In4Ga2N5As (space group P3m1) by GGA-PBEsol => Debye temperature from elastic wave velocities 314.2 K
ZrIn2Si (space group I4/mmm) by GGA-PBEsol => Debye temperature from elastic wave velocities 307.4 K
monoclinic HfO2 by GGA-PBEsol => Debye temperature from elastic wave velocities 471.1 K; vs measured: Debye temperature 484 K (polycrystal, from elastic constants, from sonic-resonance elastic moduli)
TiSi2-type RuAl2 by GGA-PBEsol => Debye temperature from elastic wave velocities 578.3 K; vs measured: Debye temperature 520 K (orthorhombic TiSi2 type, ceramic, from elastic constants, ultrasonic pulse echo)
Ti3W5 (space group Pmm2) by GGA-PBEsol => Debye temperature from elastic wave velocities 220.5 K
TiNb5N3 (space group Cm) by GGA-PBEsol => Debye temperature from elastic wave velocities 586.5 K
TlInMo2O8 (space group P-3m1) by GGA-PBEsol => Debye temperature from elastic wave velocities 222.5 K
TiHfMoSi6 (space group P2) by GGA-PBEsol => Debye temperature from elastic wave velocities 623.1 K
YRhC2 (space group Amm2) by HSE => Debye temperature from elastic wave velocities 478.9 K
KCa2TaO5 (space group Immm) by HSE => Debye temperature from elastic wave velocities 486.3 K